In experiments on SiO2 (phase not stated), the mean surface energy is 0.307 J/m² (silica).
Task: estimate the PBE result for the (100) facet of rutile-type silica (12.6 Å film) (remark: doubtful: it includes the strain energy of another functional's geometry).
Answer: surface energy 0.97 J/m²

Task: estimate the PBE result for the (11-20) facet of hexagonal titanium monosulfide [P-6m2] (9.8 Å film).
Answer: mean distance to the nearest neighbour 2.440 Å, distance between the film's outermost nuclei 8.552 Å and shortest distance between two atoms 2.400 Å

Task: estimate the PBE result for the (110) facet of monoclinic Al₈Nb₃ [C2/m] (10.6 Å film).
Answer: surface energy 1.84 J/m²

Experimentally, Al2GaN3 (alloy, P63mc) has a band gap of 4.87 eV (film, optical transmittance and reflectance).
Q: What does HSE06@PBE give for the (010) facet of orthorhombic Al₂GaN₃ [Imm2] (18.7 Å film)?
A: The calculated smallest direct gap is 3.889 eV.

Q: What does HSE06@PBE give for monoclinic LaNb₂O₈Y [C2]?
A: The calculated band gap is 5.54 eV.

Q: What does r2SCAN give for the (11-20) facet of hexagonal Co₂Fe [P-6m2] (4.9 Å film)?
A: The density of states within about 0.2 eV of the Fermi level is 0.875 states/eV per atom, the spin polarisation near the Fermi level is -59.72 % and the largest spin moment on one atom is 3.088 μB.

Q: What does r²SCAN+D3(BJ) give for tetragonal molybdenum trisulfide [P4/ncc]?
A: The density is 3.389 g/cm³, the mean distance to the nearest neighbour is 2.144 Å, the lattice constant a is 5.773 Å, the lattice constant c is 11.30 Å and the mean distance from Mo to its 5 nearest neighbours is 2.292 Å.

Q: What does PBE give for ruthenium replacing cobalt (Ru_Co) in trigonal CoCuPt [P3m1] (25% Ru)?
A: The density of states within about 0.4 eV of the Fermi level is 1.001 states/eV per atom, the spin polarisation near the Fermi level is -37.96 %, the net spin moment of the cell is 7.035 μB and the largest spin moment on one atom is 1.760 μB.